At the DFT-PBEsol level, the (010) surface of Ag3InSn2 (space group Cmcm) (d_slab = 12.8 Å) shows a specific surface energy of 0.9 J/m^2.
At the DFT-HSE06 level, Na2O (space group P42/mnm) shows a cell volume per atom of 16 Å^3/atom. As measured, Na2O (Fm-3m) has a volume of 14.25 Å³/atom (diffraction).
At the r2SCAN+D3(BJ) level, SrLa2SnO6 (space group P21/c) shows an E_f of -3.0 eV per atom.
According to PBEsol+D3(BJ), the (101) surface of K2SCl4Br2 (space group I4/m) (d_slab = 11.3 Å) has an ionisation energy of 6.3 eV.
According to DFT-PBEsol, VSn2 (space group I4/mcm) has a DOS near E_F (about ±0.2 eV) of 0.749 states/eV per atom.
At the HSEsol level, the (100) surface of orthorhombic AgInS2 (d_slab = 3.5 Å) shows a theoretical band gap of 3.1 eV. In experiments on bulk AgInS2 (Pna21), the band gap is 1.98 eV (300 K, polarized electroreflectance).
According to DFT-r2SCAN, a neutral In monovacancy (V_In) (4-fold site) in In3Au3PdSn2 (space group P3m1) (supercell of 36 atoms) has a mean outward NN displacement Δr around the defect of 0.051 angstrom.
According to DFT-HSE06, Cr2SnSi3 (space group C2) has a theoretical band gap of 0.4 eV.
According to DFT-HSE06, the (11-20) surface of ZrTa2WC4 (space group R3m) (d_slab = 6.3 Å) has a vacuum work function of 3.8 eV.
At the optPBE-vdW level, the (110) surface of AuAlS2 (space group P2/c) (d_slab = 15.7 Å) shows an ionisation energy of 6.3 eV.
According to DFT-r2SCAN, the (11-20) surface of Mo2Ru5 (space group R-3m) (d_slab = 4.0 Å) has an avg. NN distance r_NN of 2.476 angstrom, a z_max − z_min of the slab's atomic positions of 2.448 angstrom and a minimum distance between any two atoms of 2.385 angstrom.
According to BEEF-vdW, W2S3Se (space group P2/m) has an E_f of -0.8 eV per atom.
At the DFT-HSE06 level, the (100) surface of MgSO4 (space group I-4) (d_slab = 13.1 Å) shows an electron affinity (EA) of 2.8 eV.
At the DFT-HSE06 level, a neutral Si monovacancy (V_Si) in CdSnSiO5 (space group C2/c) (supercell of 48 atoms) shows a mean outward NN displacement Δr around the defect of -0.053 angstrom and a largest displacement of a host atom of 0.749 angstrom.
According to DFT-HSE06, Pd2Au3CuSn6 (space group P-3m1) has a theoretical band gap of 0.0 eV.
At the DFT-PBEsol level, Zn replacing Ni (Zn_Ni) (next to 1 Cr and 11 Ni) in CrNi8 (space group I4/mmm) (1 of 24 replaced) shows a unit cell dimension a of 7.376 angstrom, a lattice parameter c of 3.461 angstrom, a doped-site bond distance d_avg, averaged over the 12 nearest neighbours of 2.481 angstrom and an atomic volume change ΔΩ/Ω_0 of 0.778 %.
At the DFT-HSE06 level, Ge replacing P (Ge_P) (site 2 of 4) in Ga6AlP4As3 (space group Imm2) (1 of 8 replaced) shows a substitutional energy of 1.9 eV.
At the SG4 level, the (100) surface of TiMo8 (space group C2/m) (d_slab = 12.0 Å) shows a DOS near E_F (about ±0.2 eV) of 0.647 states/eV per atom.
At the DD-RSH-CAM level, Mn replacing Cu (Mn_Cu) in CuCdAlTe3 (space group Cm) (1 of 6 replaced) (remark: doubtful) shows a theoretical maximum gap around the Fermi energy of 1.281 eV and a net μ_spin per cell of 6 μB.
According to DFT-PBEsol, a (100) thin film of Nb2Au (approximately 8 Å thick) has a vacuum work function of 3.8 eV.
At the DFT-r2SCAN level, the (001) surface of MgY2S3 (space group I4/mmm) (d_slab = 8.2 Å) shows a theoretical band gap of 0.0 eV.
At the HSE06+D3(BJ) level, Al replacing vanadium (Al_V) in 1T-VS2 (with 25% aluminum) shows a net μ_spin per cell of 2.463 μB and a maximum site-projected spin moment of 1.146 μB.
According to DFT-PBEsol, the (110) surface of Rh2Cu5 (space group C2/c) (d_slab = 8.3 Å) has a DOS near E_F (about ±0.2 eV) of 1.152 states/eV per atom.
According to DFT-PBEsol, KHI2 (space group I4/mcm) (remark: doubtful: two programs disagree under PBEsol) has an average electron effective mass of 0.29 m₀.
According to r2SCAN+SOC, Ti replacing In (Ti_In) in L12 Pt3In (space group Pm-3m) (1 of 8 replaced) (remark: doubtful) has a substitutional energy of -2.4 eV.
At the HISS level, Se replacing O (Se_O) (next to 1 Si) in Ba3SiO5 (space group I4/mcm) (1 of 20 replaced) shows a theoretical maximum gap around the Fermi energy of 5.626 eV and a theoretical electronic gap between occupied and empty levels of 5.626 eV.
At the DFT (LDA) level, a (101) thin film of Fe3Pt2Pd (film thickness ca. 10 Å, Miller indices {301} in the underlying tetragonal lattice, Ag substitution at the outermost Pt positions) shows a DOS near E_F (about ±0.2 eV) of 0.869 states/eV per atom, a DOS spin polarization near E_F of -54.96 % and a maximum site-projected spin moment of 2.919 μB.
According to DFT-r2SCAN, a neutral Sn self-interstitial (Sn_i) in SnSi13 (space group Imm2) (in the silicon-rich limit, using a cell of 28 atoms) has a defect formation enthalpy ΔH_f of 3.5 eV.
At the r2SCAN+rVV10 level, Co replacing Cu (Co_Cu) in Cu6GaO8 (space group I4/mmm) (1 of 12 replaced) (remark: doubtful: the run may have ended in a false, metastable or unconverged electronic or spin state) shows a DOS spin polarization near E_F of 26.71 % and a net μ_spin per cell of 3.938 μB.
At the DFT-r2SCAN level, neutral H in an interstitial position (H_i) in Pt8Cu (space group I4/mmm) (supercell of 27 atoms) shows a largest displacement of a host atom of 0.081 angstrom.
At the DFT-HSE06 level, Cs2PdH4 (space group P4_2/mnm) shows an average electron effective mass of 1.13 m₀.
According to rVV10, Cd replacing Cu (Cd_Cu) in LaCu2Sb2Se2O4 (space group Fmmm) (1 of 6 replaced) (remark: doubtful: it relaxed to a cell whose proportions differ from the given one's by over 8%) has a DOS near E_F (about ±0.4 eV) of 0.234 states/eV per atom.